[HSE06 hybrid DFT] NiGeN2 (P63/mmc): computed energy gap = 0.0 eV
[PBE0] silicon carbide (C2/m), -1.2% [100] uniaxial strain: computed energy gap = 1.6 eV; vs experiment: unstrained SiC (6H, P63mc): band gap 3.0 eV (indirect)
[GW (G0W0@r2SCAN)] TaRuAs (F-43m), +3% biaxial strain in the (111) plane, other dimensions held: computed energy gap = 0.4 eV
[BEEF-vdW] ordered Cd₀.₈Hg₀.₂Se₀.₄Te₀.₆ (Imm2) (remark: doubtful: the gap is so narrow that the bands may be crossed or inverted): computed energy gap = 0.0 eV
[mTASK] SrTaNO₂ (Ima2): computed energy gap = 1.6 eV; vs experiment: SrTaNO2 (alloy, I4/mcm): band gap 2.11 eV
[PBEsol+D3(BJ)] Cs₂SiP₂ (Ibam): computed energy gap = 1.2 eV
[r2SCAN meta-GGA] ordered YSc₀.₅In₀.₅N₂ (Cmmm), -1% [010] uniaxial strain: computed energy gap = 1.2 eV
[PBEsol+D3] CsCaP (P4/nmm), at 8 GPa: computed energy gap = 1.2 eV
[HSE06 hybrid DFT] Ag₂CdTiS₂Se₂ (Fmm2): computed energy gap = 1.5 eV
[HSE06 hybrid DFT] WTi₂VC₄ (Pmm2): computed energy gap = 0.0 eV
[DFT-LDA] indium monoxide (I4/mmm): computed energy gap = 0.7 eV
[r2SCAN+D3(BJ)] Sr₃Ca₂Bi₂O₂ (P4̄m2): computed energy gap = 1.0 eV
[DFT (PBEsol)] Ti₂MoAu (P4/mmm): computed energy gap = 0.0 eV
[SCAN+rVV10] Li3HfZr2Se6 (P-31m): computed energy gap = 0.0 eV
[HSE06 hybrid DFT] CsZnP (P6₃/mmc): computed energy gap = 1.2 eV
[r2SCAN meta-GGA] Mg₃Pt₂Au (P4/mmm), -1.5% biaxial strain parallel to (110): computed energy gap = 0.0 eV